At the SevenNet-l3i5 (machine-learned potential) level, PbTe (P6₃/mmc) (uniaxially strained by -0.8% along [112̄0]) shows a cell volume per atom of 35.4 Å³/atom. In experiments on unstrained PbTe (Fm-3m), the volume is 29.18 Å³/atom (diffraction).

At the mBEEF level, Al3Ga2NPAs3 (Cm) shows a ΔH_mix relative to Ga₅NPAs₃ (Cm) and Al₅NPAs₃ (Cm) of 41.64 meV per atom.